Task: estimate the PBE result for CaMg<sub>9</sub>Co<sub>2</sub> (space group P6/mmm, No. 191) (ε_[1-100] = -1.6%, uniaxial).
Answer: mean atomic volume 22.4 Å3/atom

Task: estimate the PBE+D3(BJ) result for Hf<sub>2</sub>ZrSe<sub>4</sub>Te<sub>2</sub> (space group C2/m, No. 12) (biaxially strained by +4.5% in the (100) plane).
Answer: mean atomic volume 27.8 Å3/atom

Q: What does PBEsol give for TiSiO4 (space group Cmmm) (at 5 GPa)?
A: The mean atomic volume is 8.9 Å3/atom.

Task: estimate the LDA result for CSi<sub>9</sub> (space group I-4, No. 82).
Answer: mean atomic volume 17.1 Å3/atom

Q: What does PET-OMAD-S+D3(BJ) (machine-learned potential) give for MgCdPI (space group P3m1, No. 156)?
A: The mean atomic volume is 28.8 Å3/atom.

Q: What does PET-OMat-S (machine-learned potential) give for TiNbRu2 (space group P4/mmm) (-2.25% uniaxial strain along [110])?
A: The mean atomic volume is 15.2 Å3/atom.

Task: estimate the PBE result for SrMgBr<sub>4</sub> (space group R-3m, No. 166).
Answer: mean atomic volume 30.7 Å3/atom

Q: What does PET-OMat-S (machine-learned potential) give for Ruddlesden–Popper Sr3Ti2O7 (space group I4/mmm) (-1.6% uniaxial strain along [110])?
A: The mean atomic volume is 13.1 Å3/atom.
When unstrained Sr3Ti2O7 (I4/mmm) is measured, the volume is 12.92 Å³/atom (diffraction).

Q: What does CHGNet 0.3.0 (machine-learned potential) give for Bi<sub>3</sub>SbPO<sub>4</sub>Cl (space group Cm, No. 8) (biaxially strained by -1.2% in the (001) plane)?
A: The mean atomic volume is 19.8 Å3/atom.

Task: estimate the optB86b-vdW result for GeSb2Se2Te2 (space group I-4m2).
Answer: mean atomic volume 29.5 Å3/atom

Q: What does PBE give for HfWV<sub>2</sub>Si<sub>4</sub> (space group Pm, No. 6)?
A: The mean atomic volume is 14.6 Å3/atom.

Q: What does r²SCAN give for zinc-blende indium nitride (biaxially strained by +2% in the (111) plane)?
A: The mean atomic volume is 16.1 Å3/atom.
Experimentally, unstrained InN (P63mc) has a volume of 15.39 Å³/atom (diffraction).

Task: estimate the PBE result for ScTaC<sub>2</sub> (space group P6<sub>3</sub>/mmc, No. 194) (biaxially strained by +0.5% in the (11-20) plane).
Answer: mean atomic volume 11.9 Å3/atom

Task: estimate the PBE result for MgHgZnTe3 (space group P3m1).
Answer: mean atomic volume 33.6 Å3/atom

Q: What does PBEsol give for ordered Cd<sub>3</sub>P<sub>0.5</sub>As<sub>1.5</sub> (space group R-3m, No. 166)?
A: The mean atomic volume is 24.7 Å3/atom.

Q: What does PET-MAD-S 1.6 (machine-learned potential) give for C15 TaV<sub>2</sub> (space group Fd-3m, No. 227) (ε_[001] = +0.75%, uniaxial)?
A: The mean atomic volume is 15.0 Å3/atom.
In experiments on unstrained TaV2 (Fd-3m), the volume is 15.29 Å³/atom (diffraction).

Q: What does LDA give for CuGaO2 (space group Cmc21) (at 7.5 GPa)?
A: The mean atomic volume is 10.6 Å3/atom.
When CuGaO2 (R-3m) at ambient pressure is measured, the volume is 11.32 Å³/atom (diffraction).

Task: estimate the EAM (force field) result for Ti2CuAl (space group Pmmm) (remark: doubtful: it relaxed to a cell whose proportions differ from the given one's by over 8%).
Answer: mean atomic volume 16.1 Å3/atom

Q: What does PET-MAD-S 1.6 (machine-learned potential) give for TaNb<sub>3</sub>VN<sub>5</sub> (space group R3m, No. 160) (at 2 gigapascals)?
A: The mean atomic volume is 10.3 Å3/atom.

Q: What does PBE+D3(BJ) give for hexagonal zinc sulphide?
A: The mean atomic volume is 19.5 Å3/atom.
When it is measured, the volume is 19.81 Å³/atom (diffraction).

Task: estimate the r²SCAN+D3(BJ) result for CdSSe4 (space group Pmn21) (+0.8% uniaxial strain along [100]).
Answer: mean atomic volume 31.9 Å3/atom

Q: What does LDA give for CdMnTe<sub>2</sub> (space group P3m1, No. 156) (remark: not the ground state)?
A: The mean atomic volume is 31.6 Å3/atom.

Q: What does PBEsol give for Sn<sub>2</sub>HfGeP<sub>4</sub> (space group Cm, No. 8)?
A: The mean atomic volume is 25.4 Å3/atom.

Task: estimate the r²SCAN result for YScTaNbO8 (space group P2).
Answer: mean atomic volume 12.2 Å3/atom

Q: What does LAK give for CaFe<sub>2</sub>PAs (space group I4mm, No. 107) (ε_[100] = -3%, uniaxial)?
A: The mean atomic volume is 15.4 Å3/atom.

Task: estimate the r²SCAN result for GST (space group Cm, No. 8) (biaxially strained by +1.2% in the (100) plane).
Answer: mean atomic volume 32.4 Å3/atom

Q: What does PET-MAD-S 1.6 (machine-learned potential) give for Ga2AlPAs2 (space group I-4m2)?
A: The mean atomic volume is 22.0 Å3/atom.

Q: What does LDA give for WRe<sub>3</sub>O<sub>12</sub> (space group Pmm2, No. 25)?
A: The mean atomic volume is 11.7 Å3/atom.

Q: What does PBE+D3 give for AlHg (space group P-6m2, No. 187) (remark: doubtful: it relaxed to a cell whose proportions differ from the given one's by over 8%)?
A: The mean atomic volume is 20.7 Å3/atom.

Task: estimate the LDA result for HTaO<sub>3</sub> (space group R-3c, No. 167) (at 4 gigapascals).
Answer: mean atomic volume 8.5 Å3/atom

Task: estimate the r²SCAN+D3(BJ)-ATM result for w-boron nitride (space group P6<sub>3</sub>mc, No. 186).
Answer: mean atomic volume 5.9 Å3/atom
Experimentally, BN (F-43m) has a volume of 5.91 Å³/atom (diffraction).

Task: estimate the MACE-MPA-0 (machine-learned potential) result for NbNiAl2 (space group I-4m2) (+3% biaxial strain in the (001) plane).
Answer: mean atomic volume 15.3 Å3/atom